Compound & Symmetry & System & Functional & Result & observed \\
\hline
NaCuTe & P4/nmm & - & r2SCAN+rVV10 & volume 22.1 Å³/atom & volume = 22.73 Å³/atom (diffraction) \\
Na2LiGaAs2 & Cmce & - & DFT (r2SCAN) & volume 20.5 Å³/atom & volume = 20.82 Å³/atom (diffraction) \\
KVWBr$_6$ & P3 & - & r2SCAN+U+rVV10 & volume 32.3 Å³/atom & - \\
FeNiSi$_4$ & R$\bar{3}$m & no spin & DFT (PBE) & formation energy -0.37 eV/atom & - \\
Cu(OH)F (copper hydroxyfluoride) & P2$_1$ & - & r2SCAN+rVV10 & largest atomic moment 0.67 μB; magnetisation 0.00 T; lead of parallel spins over the best other order -37.5 meV per magnetic atom & - \\
Ta$_2$CoRu & Fm$\bar{3}$m & - & DFT (r2SCAN) & bulk modulus 238 GPa & - \\
NaSnAs & R3m & - & r2SCAN+rVV10 & formation energy -0.39 eV/atom & - \\
CsRbO & R3m & - & DFT (r2SCAN) & net magnetic moment 0.00 μB/atom & - \\